HSE06 gives HgInPSe (space group R3m, rhombohedral) a calculated lowest direct bandgap of 0.60 eV and a calculated SOC-corrected band gap of 0.50 eV.
HSE06 gives Ba3La4O9 (space group R3) a calculated lowest direct bandgap of 4.37 eV.
HSE06 gives Gd3BiO3 (space group C2/m, monoclinic) a calculated lowest direct bandgap of 0.96 eV.
r2SCAN+rVV10 predicts that MgCdSi2As4 (space group I-4, tetragonal) has a calculated lowest direct bandgap of 1.53 eV and a calculated SOC-corrected band gap of 1.48 eV.
HSE06 predicts that Cu2GaBSe4 (space group I-4, tetragonal) has a calculated lowest direct bandgap of 2.17 eV and a calculated SOC-corrected band gap of 2.11 eV.
r2SCANh predicts that CuMn6(P3O10)(P2O7)2 (space group P21/m, monoclinic) has a calculated lowest direct bandgap of 4.40 eV, a ρ of 3.62 g cm⁻³ and a formation energy with respect to competing phases of 19 meV per atom.
HSE06 predicts that CsNa2F3 (space group Immm, orthorhombic) has a calculated lowest direct bandgap of 7.92 eV.
HSE06 predicts that PrCd3P3 (space group P63/mmc, hexagonal) (remark: 4f levels left out) has a calculated lowest direct bandgap of 1.50 eV.
HSE06 gives Ag2SnTe2S (space group Cmc21, orthorhombic) a calculated lowest direct bandgap of 0.66 eV.
HSE06 gives Ba2CdSe3 (space group Pnma, orthorhombic) a calculated lowest direct bandgap of 2.59 eV and a calculated SOC-corrected band gap of 2.47 eV.
HSE06 gives Mn2TiO6 (space group P-31m, trigonal) a calculated lowest direct bandgap of 3.04 eV.
HSE06 gives CuCd2GaS4 (space group I-42m, tetragonal) a calculated lowest direct bandgap of 1.90 eV and a calculated SOC-corrected band gap of 1.89 eV.
HSE06 predicts that SrBiO3 (space group P21/c) has a calculated lowest direct bandgap of 2.02 eV and a calculated SOC-corrected band gap of 1.08 eV.
HSE06 gives CdAlBiTe (space group R3m) a calculated lowest direct bandgap of 0.56 eV and a calculated SOC-corrected band gap of 0.00 eV.
r2SCAN gives Gd4Mo4O11 (space group Pbam) a calculated lowest direct bandgap of 0.30 eV.
r2SCANh predicts that Ca3LaP3 (space group R3c) has a calculated lowest direct bandgap of 2.02 eV, a calculated SOC-corrected band gap of 1.46 eV, a ρ of 3.37 g cm⁻³ and a formation energy with respect to competing phases of 6 meV per atom.
HSE06 gives SrCaSi (space group Pnma, orthorhombic) a calculated lowest direct bandgap of 0.86 eV, a calculated SOC-corrected band gap of 0.85 eV, a ρ of 2.84 g cm⁻³ and a formation energy with respect to competing phases of -19 meV per atom.
HSE06 gives Bi2O2(SO4) (space group C2/c, monoclinic) a calculated lowest direct bandgap of 4.32 eV.
HSE06 predicts that GeSb2O5 (space group Cmc21, orthorhombic) has a calculated lowest direct bandgap of 3.64 eV, a calculated SOC-corrected band gap of 3.63 eV, a ρ of 5.57 g cm⁻³ and a formation energy with respect to competing phases of 64 meV per atom.
HSE06 predicts that Sr3Ga2O6 (space group P1, triclinic) has a calculated lowest direct bandgap of 4.54 eV and a calculated SOC-corrected band gap of 4.54 eV.
HSE06 gives CsLaZnS3 (space group Cmcm, orthorhombic) a calculated lowest direct bandgap of 3.72 eV.
HSE06 predicts that In4SbAs3 (space group P-43m, cubic) has a calculated lowest direct bandgap of 0.21 eV and a calculated SOC-corrected band gap of 0.00 eV.
HSE06 gives MgCd2O3 (space group Cmc21, orthorhombic) a calculated lowest direct bandgap of 2.28 eV.
HSE06 predicts that Ba3ZnO4 (space group Pnma, orthorhombic) has a calculated lowest direct bandgap of 3.79 eV.
HSE06 gives platinum diselenide (space group R-3m, rhombohedral) a calculated lowest direct bandgap of 1.37 eV.
HSE06+D3 gives RbSmGeSe4 (space group P212121) (remark: 4f levels left out) a calculated lowest direct bandgap of 2.51 eV and a calculated SOC-corrected band gap of 2.38 eV. Measurements on it find a band gap of 2.2 eV.
HSE06 gives ZnAlON (space group P3m1) a calculated lowest direct bandgap of 3.83 eV.
HSE06 predicts that barium germanate (space group P212121, orthorhombic) has a calculated lowest direct bandgap of 5.57 eV.
HSE06+D3 predicts that CdInSbTe (space group Pmn21, orthorhombic) has a calculated lowest direct bandgap of 1.04 eV and a ρ of 5.92 g cm⁻³.
HSE06 predicts that Nd4O4S3 (space group Amm2) (remark: 4f levels left out) has a calculated lowest direct bandgap of 3.25 eV.
HSE06 gives CdAl4As4S (space group Pmn21, orthorhombic) a calculated lowest direct bandgap of 2.28 eV, a ρ of 3.93 g cm⁻³ and a formation energy with respect to competing phases of -9 meV per atom.
HSE06 gives KGd(CO3)2 (space group Pmc21, orthorhombic) a calculated lowest direct bandgap of 5.61 eV and a calculated SOC-corrected band gap of 5.39 eV.